DFT results

Crystal; Space group; lab value; Method; Volume [Å3/atom]
orthorhombic Co1 Ir2 Si6; No. 71; -; PET-OMat-S (machine-learned potential); 14.7
wurtzite ZnSe; P63mc; volume 22.39 Å³/atom (diffraction); Stillinger-Weber (force field); 22.8
cubic Ge5 Si3; No. 215; -; SevenNet-l3i5 (machine-learned potential); 22.3
monoclinic Mg4 Pd1 Zn1; No. 12; -; PET-OMat-S (machine-learned potential); 18.6
rhombohedral C2 Si1 Zr1; No. 160; -; PET-OMAD-S (machine-learned potential); 13.2
trigonal C1 Hf2 N2 Zr1; No. 164; -; PBEsol; 11.8
monoclinic B1 Na3 Se3; No. 15; -; PBEsol; 23.1
tetragonal Cd1 Mg1 O2; No. 123; -; SevenNet-l3i5 (machine-learned potential); 12.0
triclinic Al1 Ga2 In2 N6 Sc1; No. 1; -; LDA; 12.6
orthorhombic Cr1 Mn2 Se3; No. 71; -; PBEsol; 18.1
Fe2CoO3; I4/mmm; -; PBEsol; 9.5
orthorhombic Al2 As1 Ga2 P3; No. 38; -; PBE; 21.7
rhombohedral Ba1 Br6 Cs4; No. 167; -; PBE; 47.8
monoclinic Ge1 O7 Sc2 Si1; No. 8; -; MACE-MPA-0 (machine-learned potential); 12.3
Fe2TeSe3; Pm; -; r2SCAN; 17.7
tetragonal Ag2 Al1 Ga1 Se4; No. 82; -; LDA; 23.6